DFT results

Calculations on MgIn2SeSTe2 (space group P1, No. 1) (P1 configuration, 50% heteroatomic pairs) with DFT-HSE06 yield a theoretical energy band gap of 1.0 eV.
Calculations on the Rh-Co compound RhCo3 (space group Imm2, No. 44) with DFT-r2SCAN yield a ΔEf of 0.0 eV per atom.
With DFT-r2SCAN, we obtain for ordered Ba0.5Ca0.5Al2O4 (space group Pm, No. 6) (ε_biax = -2.25% in the (100) plane) (remark: doubtful: two programs disagree under PBEsol) a strain energy of 11.28 meV/atom.
With rev-vdW-DF2, we obtain for GeIBr2 (space group C2/m, No. 12) (external pressure of 1 GPa) a theoretical energy band gap of 1.7 eV.
Calculations on NOIF4 (space group I4cm, No. 108) (external pressure of 1 GPa) with rev-vdW-DF2 (remark: doubtful) yield a hole eff. mass (directional harmonic avg.) of 6.662 m_0.
Calculations on C16H30Si2 (space group P-1) (at 1 GPa) with r²SCAN+D3(BJ) (remark: doubtful: two programs disagree under rVV10) yield a hole eff. mass (directional harmonic avg.) of 2.640 m_0.
With DFT-r2SCAN, we obtain for Nb3WFe2 (space group P4/mmm) (no spin) a cell parameter a of 3.135 Å, a cell length c of 9.200 Å, a mass density of 10.55 g/cc and an average nearest-neighbor distance of 2.681 Å.
Calculations on TaW3SSe7 (space group Cm) with PET-MAD-S 1.6 (machine-learned potential) (remark: doubtful: it includes the strain energy of another functional's geometry) yield a ΔEf of -0.7 eV per atom.
Calculations on the Ta-W compound Ta5W2 (space group C2/m, No. 12) with DFT-r2SCAN yield an avg. NN distance at the W site (8 neighbors) of 2.787 Å.
With SevenNet-l3i5 (machine-learned potential), we obtain for the Co-Pt-Ni compound Co2PtNi (space group Amm2, No. 38) (ε_biax = -4.5% in the (100) plane) an atomic volume of 11 Å^3/atom.
With LAK, we obtain for the Co-Pt compound CoPt (space group P-3m1, No. 164) (+1% (0001) biaxial strain, out-of-plane dimension fixed) a DOS within ~0.2 eV of EF of 0.699 states/eV per atom, a mean Fermi speed of 4.645 10⁵ m/s, a spin polarization near the Fermi level of -48.94 %, a largest single-site spin moment (m_max) of 2.162 μB, a strain energy of 4.134 meV/atom and an average in-plane stress (tensile positive) of 4.412 GPa. In the lab, unstrained CoPt (CuAuI type, P4/mmm) shows an ordered moment of 1.6 μB (for Co, ordered).
Calculations on Sb2O3 (space group P63mc, No. 186) with M08-HX yield a theoretical Eg (direct) of 4.121 eV. Measurements on Sb2O3 (Pccn) find a band gap of 3.32 eV (powder, UV-Vis diffuse reflectance).
Calculations on La3CoAlS7 (lanthanum cobalt aluminum sulfide) (space group P63, No. 173) (treated as non-magnetic) with DFT-PBEsol yield an atomic volume of 21 Å^3/atom.
With DFT-PBEsol, we obtain for Zr4Fe7Ge6 (zirconium iron germanide) (space group Im-3m, No. 229) (remark: doubtful) a net spin moment of 0.3 μB/atom.
With CHGNet 0.3.0+D3(BJ) (machine-learned potential), we obtain for C5H10N2O6 (space group P21) (at 6 GPa) (remark: without LO-TO splitting) a highest phonon wavenumber at q = 0 (without LO–TO splitting) of 3491 1/cm.
With DFT-r2SCAN, we obtain for La2IrO5 (lanthanum iridium oxide) (space group I4/m, No. 87) (external pressure of 10 GPa) an atomic volume of 14 Å^3/atom.